According to r2SCAN+U, CoBiAsO6 [#1] (remark: the magnetic order is undecided) has a largest local moment of 0.88 Bohr magnetons, a volume magnetization μ0M of 0.11 T and a magnetic energy difference ΔE = E_other − EFM (lowest-energy other order) of 0.0 meV per magnetic atom.
At the r²SCAN level, NiRb2As2 [#63] shows an E_form of -0.52 eV per atom.
At the r²SCAN level, PdHf [#123] shows an E_form of -0.63 eV per atom. Measurements on PdHf (Cmcm) find a formation enthalpy of -134.8 kJ/mol, or -0.6986 eV/atom (high-temperature mixing calorimetry at 1400 K).
According to GGA-PBE, Ni3Fe [#194] has a ρ_calc of 8.65 g cm⁻³, an energy relative to the most stable decomposition products of 11 meV/atom, a cohesion energy of 4.87 eV per atom and a D(EF) of 0.89 per eV per atom.
At the r2SCAN+rVV10 level, Ta5Nd3La2O20 [#36] shows an E_form of -3.53 eV per atom.
According to GGA-PBE, Pt2SrCs2 [#72] has a V/N of 42.6 Å3/atom.
According to r2SCAN with independent particles and HSE06's gap, at 589 nm, Al4InP5 [#160] (gap: HSE06, wavelength: 589, thickness: 500) has a refractive index at 589 nm of 2.96 and a birefringence value (Δn) at λ = 589 nm of 0.035.
At the r2SCAN+rVV10 level, BiEuBa2O6 [#225] shows a ρ_calc of 7.50 g cm⁻³, an energy relative to the most stable decomposition products of 15 meV/atom and a cohesion energy of 5.19 eV per atom.